rhombohedral CaC6: theory against experiment

### Lattice constant a
| source | value | notes |
|---|---|---|
| r²SCAN | 4.329 Å | calculated |
| measured | 4.324 Å | polycrystal, X-ray diffraction |
| measured | 4.33 Å | powder X-ray diffraction |
| measured | 4.333 Å | rhombohedral stage-1 graphite intercalation compound, hexagonal setting, quoted from earlier structure work |

### Superconducting temperature
| source | value | notes |
|---|---|---|
| anisotropic Eliashberg theory in PBEsol | 11.7 K | calculated |
| isotropic Eliashberg theory in r2SCAN | 13 K | calculated |
| anisotropic Eliashberg theory in r2SCAN | 14.6 K | calculated |
| r²SCAN | 13 K | calculated |
| isotropic Eliashberg theory in PBEsol | 10.3 K | calculated |
| r2SCAN, by Allen and Dynes formula | 17 K | calculated |
| r2SCAN, by McMillan's formula | 16 K | calculated |
| measured | 11.5 K | first stage |

### Band gap
| source | value | notes |
|---|---|---|
| HSEsol | 0.00 eV | calculated |
| HSE06 | 0.00 eV | calculated |
| r²SCAN | 0.00 eV | calculated |
| v2-sregTM | 0.00 eV | calculated |
| r2SCAN+SOC | 0.00 eV | calculated |
| r2SCAN+D3(BJ) | 0.00 eV | calculated |
| PBEsol+D3(BJ) | 0.00 eV | calculated |
| LDA | 0.00 eV | calculated |
| r2SCAN+rVV10 | 0.00 eV | calculated |
| vdW-DF3-opt1 | 0.00 eV | calculated |
| GGA-PBEsol | 0.00 eV | calculated |
| measured | 0 eV | a metal, no gap |

### Lattice constant c
| source | value | notes |
|---|---|---|
| r²SCAN | 13.38 Å | calculated |
| measured | 13.572 Å | rhombohedral stage-1 graphite intercalation compound, hexagonal setting, quoted from earlier structure work |
| measured | 13.593 Å | powder X-ray diffraction |
| measured | 13.57 Å | X-ray diffraction |

### Debye temperature
| source | value | notes |
|---|---|---|
| r²SCAN | 1000 K | calculated |
| measured | 598 K | calorimetric, relaxation calorimetry |

### Highest zone-center phonon (calculated without LO-TO splitting)
| source | value | notes |
|---|---|---|
| r²SCAN | 1463 cm⁻¹ | calculated |
| measured | 1510 cm⁻¹ | stage-1 graphite intercalation compound, 300 K, micro-Raman |
| measured | 1508 cm⁻¹ | rhombohedral stage-1 intercalation compound, 5 K, polarized Raman |
| measured | 1500 cm⁻¹ | Raman scattering |
| measured | 1511 cm⁻¹ | stage-1 graphite intercalation compound, Raman scattering |